[PET-OMat-S (machine-learned potential)] Au5Ga [R32]: mean atomic volume = 17.8 Å³ per atom
[r2SCAN+rVV10] BaGeO3 (barium metagermanate) [R32]: calculated min. direct gap = 1.778 eV
[GW (G0W0@PBE)] cubic BAs [F-43m]: calculated energy band gap = 1.68 eV; vs expt.: band gap = 1.82 eV (cubic (zinc blende), single crystal, 300 K, UV-visible absorption)
[WC] HfN2W [P-3m1]: electronic DOS in a window of about ±0.2 eV centered on the Fermi energy = 0.222 states/eV per atom
[MACE-MPA-0 (machine-learned potential)] CoGeNi3Si3 [Pm], pressure: 3 GPa: mean atomic volume = 12.1 Å³ per atom
[DFT (PBE)] Al4Sb2AsP [P-42m]: elastic tensor component C13 = 43.60 GPa, elastic tensor component C33 = 92.59 GPa, elastic tensor component C44 = 43.63 GPa, ν_VRH = 0.257, empirically estimated Vickers hardness = 5.252 GPa, polycrystalline longitudinal elastic wave velocity vl = 5.393 km/s
[r2SCAN meta-GGA] zinc-blende Si0.5Ge0.5, [110], [001] shear strain component = +3.6%: static relative permittivity = 13.0
[MACE-MPA-0 (machine-learned potential)] IrCo2RuSi4 [Pm]: compression modulus = 186 GPa
[r2SCAN meta-GGA] AuCaLaSi3 [Amm2]: mean atomic volume = 22.0 Å³ per atom
[RPBE] HfS2Se2Sn, sheet (remark: doubtful): work function Φ = 5.58 eV
[GFN1-xTB (tight binding)] Ag3AuCl4 [P-43m]: compression modulus = 43 GPa
[DFT (PBEsol)] PbZrO3 (lead(II) zirconate) [Pm-3m], pressure: 5 GPa: GH = 87.60 GPa, Hill Young's modulus EH = 228.0 GPa, elastic tensor component C11 = 367.4 GPa, elastic tensor component C12 = 103.1 GPa, elastic tensor component C44 = 66.13 GPa; vs expt.: PbZrO3 (cubic perovskite, Pm-3m) at ambient pressure: C11 = 212.3 GPa (single crystal, paraelectric phase, about 151 K above the antiferroelectric transition, Brillouin light scattering), C44 = 62.6 GPa (single crystal, paraelectric phase, close to the antiferroelectric transition temperature, Brillouin light scattering)
[r2SCAN+rVV10] O7TeZr4 [Pmm2], [010] axis strained uniaxially by +2.4%: electronic DOS in a window of about ±0.4 eV centered on the Fermi energy = 0.060 states/eV per atom
[DFT (PBEsol)] FeCoNi [Imm2], +2% uniaxial strain along [100], other dimensions held: magnetization M = 1.60 μB/atom; vs expt.: unstrained Fe0.3333Co0.3333Ni0.3333 (alloy, Fm-3m): saturation moment per atom = 1.7 μB (5 K, SQUID magnetometry)
[HSE06 hybrid DFT] β-indium(II) selenide, pressure: 0.5 GPa: calculated energy band gap = 1.05 eV; vs expt.: InSe (P63/mmc): band gap = 1.34 eV (as the energy of the lowest free exciton, at 17 K, by optical absorption, on a single crystal)
[ADP (force field)] Nb7Zr [P2/m], (100)-plane biaxial strain: -2.25%: mean atomic volume = 17.8 Å³ per atom
[MACE-MPA-0 (machine-learned potential)] 19H-carborundum [P3m1]: mean atomic volume = 10.6 Å³ per atom; vs expt.: volume = 10.34 Å³/atom (diffraction)
[SevenNet-l3i5 (machine-learned potential)] niobium iron antimonide half-Heusler: mean atomic volume = 17.7 Å³ per atom
[DFT (PBEsol)] Cu (copper): mean atomic volume = 11.3 Å³ per atom; vs expt.: volume = 11.58 Å³/atom (diffraction)
[DFT-LDA] Sc2LaAlO6 [R3] (remark: doubtful: it includes the strain energy of another functional's geometry): E_f = -3.61 eV atom⁻¹
[PBE+D4] ZnSiN2 (zinc silicon nitride) [R3m]: mean atomic volume = 10.6 Å³ per atom
[SCAN] N4TaW2Zr [R-3m]: electronic DOS in a window of about ±0.2 eV centered on the Fermi energy = 0.464 states/eV per atom
[DFT (PBEsol)] TlPO3 (thallium(I) metaphosphate) [P-42_1c], +1% uniaxial deformation along [001], cell otherwise fixed: mean NN distance = 1.774 angstrom, shortest P–neighbor distance in the first coordination shell = 1.498 angstrom, distance from P to its farthest first-shell neighbor = 1.625 angstrom
[vdW-DF-cx] BaIn [Pm-3m] (remark: without LO-TO splitting): maximum zone-center phonon frequency (no LO-TO splitting) = 97 cm^-1
[DFT (PBEsol)] Cl4I4NbSb [Pmmm] (remark: doubtful: it includes the strain energy of another functional's geometry): E_f = -0.82 eV atom⁻¹
[PBE+U] C2ErV [R-3m], at the lattice parameters of ErNbC2: magnetization M = 0.75 μB/atom
[DFT (PBE)] Br6Cs2HgIn [Fm-3m], pressure: 1.5 GPa: mean atomic volume = 34.2 Å³ per atom
[r2SCAN meta-GGA] N5Nb3Ti2 [R-3m]: electronic DOS in a window of about ±0.2 eV centered on the Fermi energy = 0.440 states/eV per atom
[SevenNet-l3i5 (machine-learned potential)] NbPS10Ta2 [Pmm2]: mean atomic volume = 22.7 Å³ per atom
[DFT (PBEsol)] CoKO2 [Cmme], +2% (110) biaxial strain, out-of-plane dimension fixed: largest atomic spin magnetic moment = 2.547 μB, elastic strain energy = 4.940 meV atom⁻¹, avg. in-plane stress (+ = tension) = 2.962 GPa
[GFN1-xTB (tight binding)] 4H-germanium, (0001)-plane biaxial strain: +1%: mean atomic volume = 24.7 Å³ per atom; vs expt.: unstrained Ge (Fd-3m): volume = 22.64 Å³/atom (298 K, diffraction)
[rigid-ion Morse (force field)] Li4Zr2SiGeO10 [P-4m2]: lowest zone-center optical phonon frequency (negative if imaginary) = -96.77 cm^-1